Calculated properties

We ran optB88-vdW+SOC on RuNiPtGa (space group F$\bar{4}$3m, No. 216) and found that its D(E) averaged from about 0.2 eV below to about 0.2 eV above E$_F$ is 1.424 states/eV per atom.
We ran DFT (r2SCAN) on RbHgNO3Cl2 (space group P63/mmc) (on the lattice of CsHgNO3Cl2) and found that its average electron effective mass is 1.05 mₑ.
When MnIr$_2$Sn (space group Fm$\bar{3}$m, No. 225) is calculated with PBEsol+SOC, the total magnetic moment per atom is 1.19 μ_B/atom.
When MgGa$_2$Se$_4$ (space group P$\bar{4}$2m, No. 111) (on the lattice of MgIn2Se4) is calculated with DFT (PBEsol) (remark: doubtful), the hole conductivity effective mass (directional harmonic mean) is 0.462 mₑ.
When ZrFeCoIn (space group F$\bar{4}$3m, No. 216) is calculated with DFT (r2SCAN), the volume per atom is 15.0 Å^3/atom.
When LaFeC$_2$ (space group Cc, No. 9) is calculated with PET-OMat-S (machine-learned potential), the volume per atom is 13.7 Å^3/atom.
When ScCo$_2$Sn (space group P4/mmm, No. 123) (P4/mmm order with 33% unlike pairs) is calculated with DFT (PBEsol) (remark: doubtful: the k-mesh, or the interpolation on it, may be too coarse), the total magnetic moment per atom is 0.22 μ_B/atom. In the lab, ScCo2Sn (Fm-3m) shows a saturation moment per atom of 0.255 μB (at 4.2 or 5 K).
We ran HSE06+D3 on C$_8$H$_7$ClO$_2$Ru (space group P$\bar{1}$, No. 2) (at 2 GPa) and found that its volume per atom is 10.4 Å^3/atom.
When NbNi$_6$Si (space group P4/mmm, No. 123) is calculated with PET-OMat-S (machine-learned potential), the C$_{44}$ is 114.9 GPa, the isotropic Poisson ratio (VRH) is 0.324, the longitudinal wave velocity of the polycrystalline aggregate is 6.224 km/s, the polycrystalline transverse sound velocity is 3.178 km/s and the Debye temperature (elastic) is 468.6 K.
When In5P2Sb3 (space group Imm2) is calculated with DFT-LDA, the calculated bandgap energy is 0.00 eV.
We ran HLE17 on C$_2$N$_2$Te$_3$ (space group Pnma, No. 62) (at 2 GPa) and found that its calculated direct band gap is 1.601 eV.
We ran WC on Fe$_3$Al$_2$Si (space group P$\bar{3}$m1, No. 164) (+2% biaxial strain in the (0001) plane) and found that its total magnetic moment per atom is 0.12 μ_B/atom.
We ran rVV10 on C$_{16}$H$_{10}$HgN$_4$S$_4$ (space group C2, No. 5) (-1.6% biaxial strain in the (001) plane) and found that its volume per atom is 12.0 Å^3/atom. Experimentally, unstrained C16H10HgN4S4 (C2) has a volume of 12.51 Å³/atom (105 K, diffraction).
When Ti2WCo3AlGe2 (space group Pm) is calculated with HSE03, the calculated bandgap energy is 0.00 eV.
We ran SevenNet-0 (machine-learned potential) on Co2CuAl4 (space group R-3m) and found that its volume per atom is 13.3 Å^3/atom.
We ran DFT (r2SCAN) on Ca$_2$BiScS$_5$ (space group Cmc2$_1$, No. 36) (at 6 GPa) and found that its hole conductivity effective mass (directional harmonic mean) is 0.663 mₑ.
When Sr3ZrTi2O9 (space group Cmmm) (at 6 GPa) is calculated with evGW@r²SCAN, the calculated bandgap energy is 4.77 eV.
When GeW$_4$Se$_{10}$ (space group P$\bar{3}$m1, No. 164) (on the lattice of HfW4Se10) is calculated with GFN1-xTB (tight binding), the D(E) averaged from about 0.4 eV below to about 0.4 eV above E$_F$ is 0.375 states/eV per atom.
When Mg$_2$HfGa (space group P4/mmm, No. 123) is calculated with MS2, the D(E) averaged from about 0.2 eV below to about 0.2 eV above E$_F$ is 0.417 states/eV per atom and the ⟨v$_F$⟩ is 5.331 10⁵ m/s.
We ran hybrid DFT (HSE06) on K$_2$CuAuCl$_6$ (space group I4/mmm, No. 139) (+1.5% biaxial strain in the (001) plane, other dimensions held) and found that its calculated bandgap energy is 1.31 eV.
We ran hybrid DFT (HSE06) on CuS3SnY (space group P21/m) and found that its volume per atom is 22.1 Å^3/atom.
When Ti$_6$CoBi (space group Pm$\bar{3}$, No. 200) (at 6 GPa) is calculated with hybrid DFT (HSE06), the calculated bandgap energy is 0.00 eV.
When C$_4$N$_5$S$_3$ (space group P$\bar{1}$, No. 2) (at 1 GPa) is calculated with r²SCAN+D3(BJ)-ATM, the calculated bandgap energy is 0.00 eV.
We ran PET-OMat-S (machine-learned potential) on Ti$_6$RuRh (space group I4/mmm, No. 139) and found that its compression modulus is 138 GPa.